First-principles data

## (221̄)-oriented GaCrO₃ surface (C2/c, No. 15)
r2SCAN+U results
ionization energy: 5.7 eV

## FeB-type YCu
r2SCAN+rVV10 results
plasma frequency along the a axis: 3.29 eV
ħω_p,b: 2.93 eV
plasma energy along the c direction: 2.98 eV
max. eigenvalue of the ω_p tensor: 3.29 eV

## (001)-oriented Ca₂Mg₂As₂O surface (C2/m, No. 12)
r2SCAN results
surface energy: 0.7 J m-2

## ilmenite-type MgSnO3 (R-3), gap: HSE06, wavelength: 589, thickness: 500
r2SCAN with independent particles and HSE06's gap, at 589 nm results
refractive index n at 589 nm (below the direct band gap): 1.87
birefringence Δn at 589 nm for a photon energy below the direct gap: 0.042

## BaLa2Fe2O7 (I4/mmm)
r2SCAN results
highest magnetic moment on any atom: 3.72 Bohr magnetons
μ_0M_s: 0.00 T
E(lowest non-FM order) − E(FM): -339 meV per magnetic atom

## monoclinic hafnium oxide
r2SCAN results
largest eigenvalue of κ_lat (r2SCAN, phonon BTE, T = 300 K): 13.83 W/(m K)

## In₂GeS (I4̄2d, No. 122)
HSE06 results
heat of formation: -0.3 eV per atom

## Ag₂HgSnTe₄ (I4̄, No. 82), temperature: 300
Boltzmann equation in r2SCAN+rVV10 results
remark: without scattering by electrons
average κ_lat (r2SCAN+vdW, 300 K): 0.60 W/(m K)
lattice thermal conductivity along the least conductive direction at 300 K (BTE, r2SCAN): 0.53 W/(m K)
ratio of maximum to minimum directional lattice thermal conductivity at 300 K from the Boltzmann transport equation with the r2SCAN functional: 1.16

## ordered Cs₀.₅Na₀.₅O (P6₃/mmc, No. 194)
r2SCANh, of the electrons alone, at long wavelengths results
optical anisotropy Δn: 0.187
index of refraction: 1.672

## potassium tetrasilicate (K₂Si₄O₉) (P1̄, No. 2)
r2SCAN results
lattice thermal conductivity κ_a at 300 K from r2SCAN BTE calculations: 2.14 W/(m K)
BTE-calculated b-direction phonon thermal conductivity κ_ph at 300 K in r2SCAN: 0.81 W/(m K)
lattice thermal conductivity along the c axis at 300 K (BTE, r2SCAN): 1.10 W/(m K)
phonon mean free path at which the normalized cumulative κ_L reaches 0.5 (BTE with r2SCAN, T = 300 K): 1.8 nm
direction-averaged phonon thermal conductivity of the isotopically pure crystal at 300 K from the Boltzmann transport equation with r2SCAN: 1.43 W/(m K)
four-phonon scattering fraction for heat-carrying modes at 300 K from the Boltzmann transport equation with r2SCAN: 25.0 %

## Ba3AlAs3 (Cmce)
r2SCAN results
mass per unit volume: 4.78 g/cm3
energy above the convex hull of competing phases: -46 meV atom⁻¹
cohesive energy E_c: 3.90 eV per atom
lab value: density 4.87 g/cm³ (orthorhombic, 200 K, from X-ray cell)

## Hf₂CS MAX phase (P6₃/mmc, No. 194)
r2SCAN results
electrical resistivity due to phonon scattering at 300 K in the direction of highest conductivity, calculated with r²SCAN: 11.81 μΩ cm

## V₅Ge₃ (P6₃/mcm, No. 193)
r2SCAN+rVV10 results
volume per atom: 14 Å³/atom
lab value: volume 14.23 Å³/atom (diffraction)

## ZnNi₃B₄O₁₀ (P1, No. 1)
r2SCAN+U results
thermal-conductivity-weighted median phonon mean free path Λ_50 at 300 K (Boltzmann transport, r2SCAN with Hubbard U): 25.0 nm
four-phonon scattering fraction for heat-carrying modes at 300 K from the Boltzmann transport equation with r2SCAN+U: 15.0 %

## CaAs₂P (P1̄, No. 2), temperature: 300
HSE06 results
lattice thermal conductivity along the c axis at 300 K (BTE, HSE06): 4.36 W/(m K)

## SrMg₂Ga₂N₄ (P4/m, No. 83)
r2SCAN results
mass per unit volume: 4.78 g/cm3
energy above the convex hull of competing phases: -31 meV atom⁻¹
cohesive energy E_c: 4.17 eV per atom
lab value: SrMg2Ga2N4 (tetragonal, I4/m): density 4.77 g/cm³ (173 K, calculated from X-ray cell)